Simulation summary

Q: What does rev-vdW-DF2 give for ordered In0.5Al0.5P0.5As0.5 (#6) (-1.5% uniaxial strain along [010])?
A: The computed bandgap is 0.85 eV.

Q: What does PBE0@PBE give for CuPt-ordered Ga0.5Al0.5As (#160) (+3.6% uniaxial strain along [0001])?
A: The computed bandgap is 2.04 eV.

Task: estimate the LDA result for CdMnTe2 (P-3m1).
Answer: computed bandgap 0.00 eV
In experiments on CdMnTe2 (alloy, F-43m), the band gap is 2.1 eV (293 K, optical absorption edge).

Task: estimate the optB86b-vdW result for Mn3RuSn4 (#146) (at 4 GPa).
Answer: computed bandgap 0.00 eV

Task: estimate the WC+SOC result for CsRbMgSe2 (#115).
Answer: computed bandgap 1.28 eV

Task: estimate the PBEsol result for Ba2HfRuO6 (#123) (-1.6% biaxial strain in the (001) plane) (remark: not the ground state).
Answer: computed bandgap 0.00 eV

Task: estimate the HSE06@PBE result for RbCdGeAs2 (#2) (-1.2% uniaxial strain along [100]).
Answer: computed bandgap 1.22 eV

Task: estimate the B3LYP result for In8P3As2Sb3 (Pm) (+3% biaxial strain in the (100) plane) (remark: doubtful).
Answer: computed bandgap 0.57 eV

Q: What does HSE06@PBE give for C (#227)?
A: The computed bandgap is 5.24 eV.
In experiments on C (Fd-3m), the band gap is 5.5 eV (diamond, 298 K).

Task: estimate the HSE06 result for cubic PbZrO3 (#221).
Answer: computed bandgap 3.47 eV

Task: estimate the r2SCAN result for Sc2YN3 (I4/mmm).
Answer: computed bandgap 0.35 eV

Task: estimate the GW (G₀W₀@PBEsol) result for MgZnO2 (Pmmn) (+2% biaxial strain in the (010) plane).
Answer: computed bandgap 4.06 eV
When MgZnO2 (alloy, P63mc) is measured, the band gap is 4.5 eV (film).

Q: What does revPBE give for bcc Mo (at 6 GPa)?
A: The computed bandgap is 0.00 eV.
When Mo (Im-3m) at ambient pressure is measured, the band gap is 0 eV (a metal, no gap).

Task: estimate the PBE result for a sheet of GaSe.
Answer: computed bandgap 1.80 eV

Task: estimate the GW (G₀W₀@PBE) result for AlH3 (#167).
Answer: computed bandgap 4.19 eV
When it is measured, the optical gap is 3.72 eV (powder, UV-vis diffuse reflectance absorption edge).

Q: What does PBEsol give for LiHTa2O6 (#146) (at 1.5 GPa)?
A: The computed bandgap is 3.33 eV.